Computed values

| formula | symmetry | system | method | result | measured |
|---|---|---|---|---|---|
| WZnN$_{2}$ | No. 186 | at 10 gigapascals | LAK | calculated minimum vertical band gap 1.637 eV | - |
| zircon-type VScO$_{4}$ | - | - | AM05 | calculated minimum vertical band gap 2.710 eV | optical gap 3.49 eV (77 K, lowest band of the luminescence excitation spectrum) |
| Ga$_{3}$Mg$_{3}$Si$_{2}$SbO$_{14}$ | No. 150 | - | M06-2X | calculated minimum vertical band gap 8.445 eV | - |
| PF$_{3}$ | No. 40 | - | evGW@r2SCAN | calculated minimum vertical band gap 11.59 eV; median optical excitation energy 18.55 eV | - |
| Ga$_{2}$Zn$_{3}$CdAg$_{2}$S$_{8}$ | No. 1 | at 8 gigapascals | mTASK | calculated minimum vertical band gap 3.468 eV | - |
| CCl$_{2}$F$_{2}$ | No. 43 | at 2 gigapascals | B1WC | calculated minimum vertical band gap 7.366 eV | - |
| orthorhombic perovskite MgTiO3 | Pnma | - | RS-DDH | calculated minimum vertical band gap 3.970 eV | MgTiO3 (R-3): band gap 3.7 eV (298 K) |
| CdSbO$_{2}$F | No. 11 | uniaxial strain ε = -2% along [010] | r2SCAN+rVV10 | calculated minimum vertical band gap 2.446 eV | - |
| Zn$_{2}$SrO$_{3}$ | No. 71 | - | PBEsol | calculated minimum vertical band gap 1.914 eV | - |
| BaGeV$_{2}$O$_{8}$ | No. 164 | - | PBEsol | calculated minimum vertical band gap 3.193 eV | - |
| CN | No. 58 | - | evGW0@r2SCAN | calculated minimum vertical band gap 6.756 eV | - |
| AgRbF$_{6}$ | No. 148 | - | r2SCAN0 | calculated minimum vertical band gap 4.788 eV | - |
| Mg2HgS2Te | Cm | - | WC | calculated minimum vertical band gap 1.171 eV | - |
| AlSiTe3 | C2/m | on the lattice of InSiTe3 | evGW0@PBEsol | calculated minimum vertical band gap 1.885 eV | - |
| Bi$_{2}$ZnBa$_{2}$ | No. 72 | uniaxial strain ε = -1.2% along [010] | HSE06 | calculated minimum vertical band gap 0.847 eV; strain energy per atom 1.124 meV atom⁻¹; uniaxial tensile stress (negative in compression) -0.722 GPa | - |
| NbAgO$_{3}$ | No. 148 | - | HSE06 | calculated minimum vertical band gap 3.963 eV | NbAgO3 (Pbcm): band gap 2.8 eV (polycrystal, UV-vis absorption) |
| AlIn$_{5}$P$_{6}$ | No. 6 | - | TASK | calculated minimum vertical band gap 2.155 eV | - |
| ZnB₄O₇ | Cmcm | - | HSE06 | calculated minimum vertical band gap 7.794 eV | - |
| OsO$_{2}$F$_{4}$ | No. 169 | under biaxial strain of +1.5% in the (0001) plane, other dimensions fixed | DD-RSH-CAM | calculated minimum vertical band gap 6.183 eV | - |
| Cd$_{5}$Hg$_{3}$S$_{7}$Se | No. 156 | at the lattice parameters of Hg$_{3}$Zn$_{5}$S$_{7}$Se | PBE0@PBE | calculated minimum vertical band gap 1.848 eV | - |
| Zn$_{4}$O$_{3}$S | No. 121 | uniaxial strain ε = -1.6% along [110] | HSE06 | calculated minimum vertical band gap 2.255 eV; orientationally averaged effective hole mass (harmonic average) 0.630 m₀; strain energy per atom 1.413 meV atom⁻¹; uniaxial tensile stress (negative in compression) -1.902 GPa | - |
| B$_{4}$BiAsSb$_{2}$ | No. 38 | (001) biaxial strain, ε = +1.6% | LAK | calculated minimum vertical band gap 0.690 eV | - |
| CsLuZnF6 | P312 | - | HSE06 | calculated minimum vertical band gap 7.646 eV | - |
| YAP (AlYO$_{3}$) | - | under biaxial strain of +1% in the (001) plane, other dimensions fixed | PBEsol | calculated minimum vertical band gap 5.700 eV | - |